Computed values

| Crystal | Space group | Case | Functional | Remark | Result | expt. |
|---|---|---|---|---|---|---|
| Cs₂UO₂I₄ | C2/m, #12 | - | PBEsol+U | - | mean high-frequency relative permittivity 3.571; directionally averaged long-wavelength refractive index 1.890 | - |
| Sc3InN4 | Pm-3m | - | PBEsol | doubtful | mean high-frequency relative permittivity 12.63; directionally averaged long-wavelength refractive index 3.554 | - |
| enstatite (MgSiO₃) | - | - | SOGGA | - | mean high-frequency relative permittivity 2.907; directionally averaged long-wavelength refractive index 1.705 | electronic permittivity = 2.69 (along b, 60 K, polarised infrared reflectance), refractive index = 1.659 (enstatite, at 589 nm, mean index) |
| FrLiHgSe2 | I-4m2 | - | PBEsol | doubtful | mean high-frequency relative permittivity 7.148; directionally averaged long-wavelength refractive index 2.674 | - |
| NaH₆PO₆ | P2₁2₁2₁, #19 | pressurized to 5 GPa | r²SCAN+D3(BJ)-ATM | - | mean high-frequency relative permittivity 2.319; directionally averaged long-wavelength refractive index 1.523 | NaH6PO6 (P212121) at ambient pressure: refractive index = 1.4629 (single value) |
| KBa₂O₆I | R3̄, #148 | - | HLE16 | - | mean high-frequency relative permittivity 2.941; directionally averaged long-wavelength refractive index 1.715; birefringence (ne − no) 0.001 | - |
| Na₂Ba₂UO₂S₄ | P1̄, #2 | (001) plane strained biaxially by +4.5%, remaining dimensions unchanged | EV93 | - | mean high-frequency relative permittivity 4.459; directionally averaged long-wavelength refractive index 2.111 | - |
| PdGeS | Pca2₁, #29 | - | PBEsol | doubtful | mean high-frequency relative permittivity 24.63; directionally averaged long-wavelength refractive index 4.963 | - |
| Tl₂GeClBr₃ | Immm, #71 | - | GAM | doubtful | mean high-frequency relative permittivity 5.494; k at 589 nm 0.409; refractive index at 193 nm 0.997; directionally averaged long-wavelength refractive index 2.344 | - |
| Hg₂Be₅S₇ | I4̄m2, #119 | - | PBEsol | doubtful | mean high-frequency relative permittivity 7.090; directionally averaged long-wavelength refractive index 2.663 | - |
| CsTlSe | P4/nmm | - | PBEsol | doubtful | mean high-frequency relative permittivity 6.731; directionally averaged long-wavelength refractive index 2.595 | - |
| CsAgCdSe2 | I-4m2 | - | PBEsol | doubtful | mean high-frequency relative permittivity 6.993; directionally averaged long-wavelength refractive index 2.644 | - |
| Ir4P4Se3S | R3 | - | HLE16 | - | mean high-frequency relative permittivity 16.30; directionally averaged long-wavelength refractive index 4.038 | - |
| Li2BaSiO4 | I-42m | - | HLE16 | - | mean high-frequency relative permittivity 2.727; directionally averaged long-wavelength refractive index 1.651; birefringence (ne − no) 0.020 | - |
| BN | F-43m | - | PBEsol | - | mean high-frequency relative permittivity 4.632; directionally averaged long-wavelength refractive index 2.152; birefringence (ne − no) 0.000 | electronic permittivity = 4.5 (cubic, 300 K), refractive index = 2.117 (zincblende, visible range); BN (hexagonal layered (hBN), P63/mmc): size of the birefringence = 0.9 (single crystal, at 250 nm, optically negative, imaging spectroscopic ellipsometry) |
| BaAlGeH | P3m1, #156 | uniaxially strained by +1% along [0001] | PBEsol | doubtful | mean high-frequency relative permittivity 15.18; directionally averaged long-wavelength refractive index 3.897 | - |